Calculated properties

At the PBEsol level, δ′-niobium(III) nitride (P6₃/mmc, No. 194) (+0.8% uniaxial strain along [0001]) shows a mean atomic volume of 10 Å³/atom. In experiments on unstrained NbN (P63/mmc), the volume is 10.55 Å³/atom (diffraction).